Formula; Space group; System; Method; Remark; Result; experiment
cubic indium nitride; -; (001) in-plane biaxial strain of -2.4%; PET-MAD-S 1.6 (machine-learned potential); without LO-TO splitting; highest Γ-point phonon frequency 489 cm⁻¹; InN (F-43m): highest zone-centre phonon = 457 cm⁻¹ (film, Raman scattering)
K₄As₃; Cmcm; -; DFT (r2SCAN); -; electronic density of states near the Fermi level (within about 0.4 eV) 0.271 states/eV per atom; -